Computed values

With DFT (PBEsol), we obtain for SrCaBi2O6 in R3 (-2.25% biaxial strain in the (10-10) plane, other dimensions held) (remark: without LO-TO splitting) a maximum zone-center phonon frequency (no LO-TO splitting) of 625 cm^-1.
In the lab, unstrained BiBaO3 (breathing-distorted perovskite, C2/m) shows a highest zone-centre phonon of 565 cm⁻¹ (Raman scattering). With PET-MAD-S 1.6 (machine-learned potential), we obtain for rhombohedral BiBaO3 (biaxial ε_∥ = +1.5%, (11-20) plane) (remark: doubtful: the cells may differ in a second way, such as a distortion that only some of them made, so their differences needn't come from the stated change; without LO-TO splitting) a maximum zone-center phonon frequency (no LO-TO splitting) of 527 cm^-1.
With HSE06 hybrid DFT, we obtain for Lu4Pd3PtBi4 in P-43m (remark: without LO-TO splitting) a maximum zone-center phonon frequency (no LO-TO splitting) of 148 cm^-1.
Calculations on chalcopyrite MgGeP2 (biaxial ε_∥ = -1%, (100) plane) with SevenNet-0 (machine-learned potential) (remark: without LO-TO splitting) yield a maximum zone-center phonon frequency (no LO-TO splitting) of 336 cm^-1.
Calculations on chalcopyrite CdSiAs2 in I-42d (+2% biaxial strain in the (100) plane) with HSE06 hybrid DFT (remark: without LO-TO splitting) yield a maximum zone-center phonon frequency (no LO-TO splitting) of 384 cm^-1.
With PET-OMat-S (machine-learned potential), we obtain for Ga3NPSb in P3m1 (+2.25% shear strain between [0001] and [11-20]) (remark: without LO-TO splitting) a maximum zone-center phonon frequency (no LO-TO splitting) of 516 cm^-1.
Calculations on InV2 in I4/mmm, No. 139 with PET-MAD-S 1.6 (machine-learned potential) (remark: without LO-TO splitting) yield a maximum zone-center phonon frequency (no LO-TO splitting) of 324 cm^-1.
With SevenNet-l3i5 (machine-learned potential), we obtain for PtPd6Cu in Fm-3m (remark: without LO-TO splitting) a maximum zone-center phonon frequency (no LO-TO splitting) of 198 cm^-1.
Calculations on GaCaH5 in P21, No. 4 (biaxial ε_∥ = +3%, (001) plane) with r2SCAN meta-GGA (remark: without LO-TO splitting) yield a maximum zone-center phonon frequency (no LO-TO splitting) of 1965 cm^-1.
Calculations on SrZnPt2Sn in I-4m2 with DFT (PBEsol) (remark: without LO-TO splitting) yield a maximum zone-center phonon frequency (no LO-TO splitting) of 176 cm^-1.
With DFT (PBEsol), we obtain for GaAlTe3 in Cc, No. 9 (biaxial ε_∥ = -2%, (100) plane) (remark: without LO-TO splitting) a maximum zone-center phonon frequency (no LO-TO splitting) of 337 cm^-1.
Calculations on SnGaZr4N2 in P-6m2, No. 187 with MACE-MPA-0 (machine-learned potential) (remark: without LO-TO splitting) yield a maximum zone-center phonon frequency (no LO-TO splitting) of 422 cm^-1.
Calculations on FeTi3 in Immm, No. 71 with DFT (PBEsol) (remark: without LO-TO splitting) yield a maximum zone-center phonon frequency (no LO-TO splitting) of 297 cm^-1.
With MACE-MPA-0 (machine-learned potential), we obtain for MgPb4S4Se in R-3m, No. 166 (remark: without LO-TO splitting) a maximum zone-center phonon frequency (no LO-TO splitting) of 274 cm^-1.
Calculations on Al3AgAs2Te2 in P-4m2, No. 115 (biaxial ε_∥ = -0.8%, (100) plane) with DFT (PBEsol) (remark: without LO-TO splitting) yield a maximum zone-center phonon frequency (no LO-TO splitting) of 371 cm^-1.
With DFT (PBEsol), we obtain for CuBC4N4 in P-43m, No. 215 (-3% uniaxial deformation along [001]) (remark: without LO-TO splitting) a maximum zone-center phonon frequency (no LO-TO splitting) of 2267 cm^-1.
Calculations on WSi2C3 in Imm2 (-0.75% uniaxial strain along [001]) with DFT (PBEsol) (remark: without LO-TO splitting) yield a maximum zone-center phonon frequency (no LO-TO splitting) of 764 cm^-1.
When unstrained CaWO4 (I41/a) is measured, the highest zone-centre phonon is 910 cm⁻¹ (spontaneous Raman). With DFT (PBEsol), we obtain for CaWO4 in I41/a (+3.38% shear strain between [110] and [001]) (remark: without LO-TO splitting) a maximum zone-center phonon frequency (no LO-TO splitting) of 906 cm^-1.
With SevenNet-l3i5 (machine-learned potential), we obtain for Mg4ZnTe5 in R3m (remark: without LO-TO splitting) a maximum zone-center phonon frequency (no LO-TO splitting) of 239 cm^-1.
Calculations on Zn2Hg2MgSe5 in Imm2, No. 44 with DFT (PBEsol) (remark: without LO-TO splitting) yield a maximum zone-center phonon frequency (no LO-TO splitting) of 310 cm^-1.
Calculations on BiScCsH in P3m1, No. 156 with PET-MAD-S 1.6 (machine-learned potential) (remark: without LO-TO splitting) yield a maximum zone-center phonon frequency (no LO-TO splitting) of 1389 cm^-1.
Calculations on RuY in Pm-3m, No. 221 with PET-OMAD-S (machine-learned potential) (remark: without LO-TO splitting) yield a maximum zone-center phonon frequency (no LO-TO splitting) of 165 cm^-1.
Calculations on CaSrSbI in R3m, No. 160 with r2SCAN meta-GGA (remark: without LO-TO splitting) yield a maximum zone-center phonon frequency (no LO-TO splitting) of 179 cm^-1.
Calculations on BaMg2N2 in P-3m1 (at 12 GPa) with r2SCAN meta-GGA (remark: without LO-TO splitting) yield a maximum zone-center phonon frequency (no LO-TO splitting) of 553 cm^-1.